Computed values

In2GaAl3P3As3 [Cm] / r2SCAN / volume 23.3 Å³ per atom
orthorhombic NbV [Cmmm, #65] / MACE-MPA-0 (machine-learned potential) / volume 15.9 Å³ per atom
alpha-Al, under 4 GPa pressure / PET-MAD-S 1.6 (machine-learned potential) / volume 15.3 Å³ per atom [experiment: Al (Fm-3m) at ambient pressure: volume 16.41 Å³/atom (diffraction)]
monoclinic TiMoN2 [Cc, #9], under biaxial strain of -1.5% in the (100) plane / r2SCAN / volume 9.8 Å³ per atom
HgZnPt2F12 [P-1] / PET-MAD-S 1.6 (machine-learned potential) / volume 13.1 Å³ per atom
η2-AlCu [C2/m], -1.2% biaxial strain in the (001) plane / PET-OMat-S (machine-learned potential) / volume 13.8 Å³ per atom [experiment: unstrained AlCu (C2/m): volume 14.03 Å³/atom (diffraction)]
tetragonal Mg2HgZnO4 [P4mm, #99] / PBE / volume 11.8 Å³ per atom
A15 Nb3Ir / LDA / volume 16.4 Å³ per atom [experiment: volume 16.92 Å³/atom (diffraction)]
orthorhombic CdTiH3F3 [Pmmm, #47], uniaxial strain ε = -2.4% along [010] / PBEsol / volume 14.7 Å³ per atom
tetragonal SnSiO4 [I41md, #109], under biaxial strain of +2.4% in the (001) plane / PBEsol / volume 10.4 Å³ per atom
HfZrNbTe6 [P3m1] / PBE+D3(BJ) / volume 27.0 Å³ per atom
PbCdH4 [P4/mmm] / PET-OMAD-S (machine-learned potential) / volume 12.1 Å³ per atom
pyrochlore La2Zr2O7, uniaxial strain ε = -1% along [110] / PBEsol / volume 14.0 Å³ per atom [experiment: unstrained La2Zr2O7 (Fd-3m): volume 14.35 Å³/atom (diffraction)]
monoclinic Cd3HgZnTe5 [Cm, #8] / Stillinger-Weber (force field) / volume 32.7 Å³ per atom
MnBi2Te4 [R-3m], -1.5% uniaxial strain along [11-20] / LDA / volume 29.9 Å³ per atom [experiment: unstrained MnBi2Te4 (R-3m): volume 31.69 Å³/atom (diffraction)]
cubic TaWMoAl [F-43m, #216] / PBE / volume 16.3 Å³ per atom
tetragonal Co4HfZrSi4 [P4/mmm, #123], uniaxial strain ε = +1.2% along [110] / r2SCAN / volume 13.2 Å³ per atom
thiospinel CuTi2S4 [Fd-3m] / PET-OMat-S (machine-learned potential) / volume 17.9 Å³ per atom [experiment: volume 17.89 Å³/atom (293 K, diffraction)]
trigonal Ag2ThN2 [P-3, #147], under 6 GPa pressure / PBEsol / volume 14.7 Å³ per atom
orthorhombic PtNiGe2 [Pmc21, #26] / PET-OMat-S (machine-learned potential) / volume 15.2 Å³ per atom
Hg5S3SeTe [R3m], -4.5% biaxial strain in the (0001) plane / CHGNet 0.3.0 (machine-learned potential) / volume 28.3 Å³ per atom
tetragonal Sn2GeSi [P-4m2, #115], under biaxial strain of -1% in the (001) plane / MACE-MPA-0 (machine-learned potential) / volume 27.6 Å³ per atom
tetragonal Sr2MgWO6 [P4/mbm, #127] / PBE (remark: doubtful) / volume 13.2 Å³ per atom
orthorhombic Ba2SrZr3O9 [Cmmm, #65] / MACE-MPA-0 (machine-learned potential) / volume 15.2 Å³ per atom